Within HSE06 hybrid DFT, FeO [#131] (using the CuO cell parameters) (remark: doubtful) is found to have a lowest zone-center optical phonon frequency (negative if imaginary) of -191.2 1/cm.
Mg2ZnAs2 [#156] was studied in AFQMC, where its atomization energy per atom equals 2.679 eV atom⁻¹.
Within rev-vdW-DF2, WS2 [P63mc] (remark: without LO-TO splitting) is found to have a highest-frequency Γ mode without LO–TO splitting of 381 1/cm. As measured, WS2 (P63/mmc) has a highest zone-centre phonon of 438 cm⁻¹ (at 300 K, by infrared reflectance, on a pressed pellet).
SrZrPd2 [P4/mmm] (-1% biaxial strain in the (001) plane) was studied in r2SCAN meta-GGA, where its calculated bandgap energy equals 0.00 eV.
Within r2SCAN+rVV10, SrPdH4 [#71] ([001], [100] shear strain component = +3%) is found to have an energy difference ΔE with respect to the unstrained lattice of 0.388 meV/atom and a shear stress of 0.341 GPa.
BTeF [P3m1] was studied in DD-PBE0, where its calculated bandgap energy equals 2.80 eV.
Within HSE06 hybrid DFT, Sr3Lu2O5Te [#123] (using the Sr3Sc2O5Te cell parameters) is found to have a calculated bandgap energy of 3.07 eV.
TaP2 [#2] was studied in HSE06 hybrid DFT, where its calculated bandgap energy equals 0.00 eV.
Within HSE06 hybrid DFT, Na3Sr3AsSb2 [#189] (P = 6 GPa) is found to have a calculated minimum direct band gap of 1.661 eV.
Within DSH+SOC, LaInSe2 [#160] (using the YInSe2 cell parameters) is found to have a calculated bandgap energy of 0.71 eV.
Mg7ZnO8 [#47] was studied in GGA-PBEsol (remark: without LO-TO splitting), where its highest-frequency Γ mode without LO–TO splitting equals 607 1/cm.
Within mBJ, antifluorite K2O is found to have a calculated minimum direct band gap of 5.188 eV.